First-principles data

As3SbSe3Te3, 2D form by HSE06 (remark: doubtful) → electron affinity χ 4.58 eV
gallium aluminum arsenide Ga2AlAs3 (Imm2, #44), (100) surface, 10.2 Å thick film by vdW-DF-C09 → electron affinity χ 4.16 eV
InBr (Cmcm), (010) surface, 6.0 Å film by r2SCAN → electron affinity χ 2.46 eV
CdZnSSe(11-20) surface (P3m1, #156), 6.1 Å thick film by PBEsol → electron affinity χ 4.03 eV
Pb3Se2Te(010) surface (C2/c, #15), 13.2 Å thick film by AM05 → electron affinity χ 3.82 eV
AgAlSSe(010) surface (Cc, #9), 4.1 Å thick film by LDA → electron affinity χ 3.87 eV
4H-zinc sulfide(11-20) surface, 7.7 Å thick film by PBE → electron affinity χ 3.63 eV [experiment: ZnS (phase not stated): electron affinity = 3.9 eV (300 K)]
Pb2SSe (R-3m), (11-20) surface, 4.2 Å film by revPBE → electron affinity χ 3.01 eV
ordered Mg0.5Zn0.5Cl2 (C2/m, #12), 2D form, 1 layer thick by HSE06@PBE → electron affinity χ 2.90 eV
K2Au2GeSe4(010) surface (Fddd, #70), 14.0 Å thick film by PBE → electron affinity χ 3.73 eV
MoSSe (P-3m1, #164), 2D form, 4-layer by optB88-vdW → electron affinity χ 4.84 eV
InAlAsSb(11-20) surface (R3m, #160), 8.7 Å thick film by PW91 → electron affinity χ 3.83 eV
B4N2PAs(11-20) surface (P3m1, #156), 7.4 Å thick film by LDA (remark: doubtful: the cells may differ in a second way, such as a distortion that only some of them made, so their differences needn't come from the stated change) → electron affinity χ 4.22 eV
cobalt antimony sulfide (CoSbS) (P2_13, #198), (001) surface, 8.6 Å thick film by LDA → electron affinity χ 4.74 eV
hexagonal diamond silicon(11-20) surface, 9.6 Å film with H-terminated surfaces by HSE06@PBE → electron affinity χ 3.17 eV
β-silicon nitride(0001) surface (P6_3/m, #176), 7.3 Å thick film by PBE → electron affinity χ 3.87 eV [experiment: Si3N4 (amorphous): electron affinity = 2.1 eV]
BiSb3S3Te3 (Cm, #8), 2D form, 2-layer by PBEsol+D3 (remark: doubtful) → electron affinity χ 4.55 eV
ordered Hg0.5Zn0.5S(11-20) surface (R3m, #160), 6.0 Å thick film by HSE06@PBE → electron affinity χ 4.15 eV
ordered Ge0.2Si0.8(100) surface (C2/m, #12), 11.3 Å film with H-terminated surfaces by LDA → electron affinity χ 3.87 eV
ordered Hf0.5Ti0.5O2(010) surface (P2_12_12, #18), 7.6 Å thick film by PBEsol → electron affinity χ 3.85 eV
SnSi2CGe2(010) surface (Cm, #8), 7.4 Å thick film by PBE+D3(BJ) → electron affinity χ 4.28 eV
cubic barium yttrium tantalate(110) surface, 8.9 Å thick film by PBEsol → electron affinity χ 3.00 eV
rutile tin dioxide(110) surface (P4_2/mnm, #136), 10.1 Å thick film by LDA → electron affinity χ 6.84 eV [experiment: SnO2 (P42/mnm): electron affinity = 5 eV]
Ga2PAs (C2/m), (100) surface, 19.7 Å film by PBE → electron affinity χ 4.45 eV
BiSbSe3, sheet by HSE06@PBE → electron affinity χ 4.77 eV
Hf2ZrS2Se4, 2D form by r2SCAN → electron affinity χ 5.10 eV
beta-gallium oxide(100) surface (C2/m, #12), 17.9 Å thick film by LDA → electron affinity χ 5.07 eV [experiment: electron affinity = 4 eV (single crystal, (100) face, photoemission spectroscopy)]
clausthalite (lead selenide), (001) surface, 18.6 Å thick film by LDA → electron affinity χ 4.06 eV [experiment: PbSe (Fm-3m): electron affinity = 4.2 eV]
scandium indium oxide ScInO3 (R3c, #161), (11-20) surface, 8.1 Å thick film by PBEsol → electron affinity χ 4.53 eV
PbCd4Se5 (Imm2), (100) surface, 8.9 Å film by optB88-vdW → electron affinity χ 4.07 eV
In2PAs (I-42d), (110) surface, 4.2 Å film by LDA → electron affinity χ 3.68 eV
AgAlS2 (P3m1), (11-20) surface, 15.7 Å film by HSE06@PBE → electron affinity χ 3.90 eV